Calculated properties

We ran r2SCAN meta-GGA on Au1 La1 O1 S1 [Cmme] and found that its calculated minimum direct band gap is 1.373 eV.

When Mn1 Na1 Sb2 [P4/nmm] is calculated with DFT-LDA (remark: doubtful: it relaxed to a cell whose proportions differ from the given one's by over 8%), the magnetic moment is 0.00 Bohr magnetons per atom.

We ran MS2 on Au6 In1 La2 [Fm3̄m] and found that its calculated bandgap is 0.00 eV.

When F5 H2 N1 Te1 [P2₁] (P = 1.5 GPa) is calculated with DD-r²SCANH, the calculated minimum direct band gap is 6.855 eV.

When In1 Mn3 Pt4 [I4/mmm] is calculated with MACE-MPA-0 (machine-learned potential) (remark: not the ground state), the C44 is 91.71 GPa, the ν (Hill average) is 0.366, the v_L (polycrystal) is 4.137 km/s, the isotropic aggregate V_S is 1.903 km/s and the Debye temperature from elastic constants is 255.1 K.

We ran DFT (PBEsol) on Pb1 S1 Se4 Zn4 [R3m] and found that its V/N is 19.5 Å³/atom.

We ran PET-OMat-S (machine-learned potential) on Mn1 Pb3 S2 Te2 [R3̄m] and found that its C44 is 29.66 GPa and its ν (Hill average) is 0.388.

We ran N12 on ordered Zr₀.₅Ti₀.₅Co [Fm3̄m] and found that its lowest ω_opt(Γ) (< 0 if imaginary) is 137.7 cm⁻¹.

When 1T-SnSe₂ [P3̄m1] (+0.75% isotropic strain within the (101̄0) plane) is calculated with HSE06+D3, the unit-cell edge length c is 6.469 Å, the D_calc is 5.611 g/cm3, the average distance from each atom to its closest neighbor is 2.695 Å, the min. Sn–1NN distance is 2.695 Å, the longest Sn–X distance (X = first-shell neighbor) is 2.707 Å and the strain along the (101̄0) plane normal is -0.228 %. In the lab, unstrained SnSe2 (1T, CdI2-type, P-3m1) shows c = 6.137 Å (powder, X-ray diffraction). In the lab, unstrained SnSe2 (trigonal, P-3m1) shows a density of 6.01 g/cm³.

When In2 O7 Ti2 [C2/m] (+1% isotropic strain within the (001) plane) is calculated with vdW-DF, the strain-induced change in total energy is 1.502 meV atom⁻¹ and the average in-plane stress (tensile positive) is 1.621 GPa.

When 21H-SiC (-2% isotropic strain within the (0001) plane) is calculated with DD-r²SCANH, the calculated minimum direct band gap is 4.077 eV. When unstrained SiC (3C, F-43m) is measured, the smallest direct gap is 6.0 eV (298 K).

When C3 Ge3 Si4 [R3m] is calculated with PET-OMat-S (machine-learned potential), the G_H is 59.18 GPa, the Young's modulus (Voigt–Reuss–Hill average) is 149.8 GPa, the C11 is 169.8 GPa, the C12 is 43.40 GPa, the C13 is 77.98 GPa and the C33 is 258.9 GPa.

When IrPt4Ag3 [P3m1] (+0.5% biaxial strain in the (0001) plane) is calculated with DFT (PBEsol) (remark: doubtful), the maximum atom-resolved spin moment is 0.140 μ_B.

We ran r2SCAN meta-GGA on Ag2 As1 Mn2 S6 [C2/m] (alternating spin-up and spin-down (100) planes) and found that its magnetic moment is 0.00 Bohr magnetons per atom.

When Ag1 Cr4 Mn1 Se8 [F4̄3m] (ε_biax = -2.4% in the (001) plane, all other strains zero) is calculated with DFT (PBEsol), the N(E) within ~0.4 eV of E_F is 0.278 states/eV per atom, the spin polarisation of the electronic states near the Fermi level is 72.58 %, the maximum atom-resolved spin moment is 3.907 μ_B, the strain-induced change in total energy is 13.69 meV atom⁻¹ and the average in-plane stress (tensile positive) is -4.552 GPa.

When Co3 Mn5 Nb3 Zn1 [P3m1] (-1.5% axial strain in the [0001] direction) is calculated with DFT (PBEsol), the N(E) within ~0.4 eV of E_F is 1.171 states/eV per atom, the spin polarisation of the electronic states near the Fermi level is -2.88 %, the maximum atom-resolved spin moment is 0.626 μ_B, the strain-induced change in total energy is 2.616 meV atom⁻¹ and the σ (uniaxial, tension positive) is -4.336 GPa.

When Ag3 Ir4 [I4/mmm] is calculated with SevenNet-l3i5 (machine-learned potential), the C44 is 44.46 GPa, the ν (Hill average) is 0.358, the v_L (polycrystal) is 3.967 km/s, the isotropic aggregate V_S is 1.866 km/s and the Debye temperature from elastic constants is 247.9 K.

When 2H-LiTaSe₂ is calculated with SevenNet-0 (machine-learned potential), the bulk modulus B is 62 GPa.

We ran PBEsol+SOC on Fe1 Pd6 Pt2 [C2/m] and found that its magnetic moment is 0.54 Bohr magnetons per atom.

When WPt7 [Fm-3m] is calculated with HSE06 hybrid DFT, the ΔH_f is -0.08 eV/atom.

When TaMoCN [P3m1] is calculated with r²SCAN+rVV10 (remark: doubtful: it includes the strain energy of another functional's geometry), the ΔH_f is -0.57 eV/atom.

When C1 O2 [P4₂/mnm] (P = 1 GPa) is calculated with DFT-LDA (remark: doubtful), the hole effective mass m_h* harmonically averaged over directions is 2.411 m_0.

When Au1 Cr3 [Pm3̄n] (with the lattice vectors of V₃Au) is calculated with HSE06 hybrid DFT, the N(E) within ~0.2 eV of E_F is 0.282 states/eV per atom and the maximum atom-resolved spin moment is 2.801 μ_B.

When O2 Si1 [Cc] (-0.75% isotropic strain within the (001) plane) is calculated with HSE06 hybrid DFT, the calculated minimum direct band gap is 7.463 eV. Experimentally, unstrained O2 Si1 (P42/mnm) has an optical gap of 8.75 eV (single crystal, 290 K, optical absorption threshold).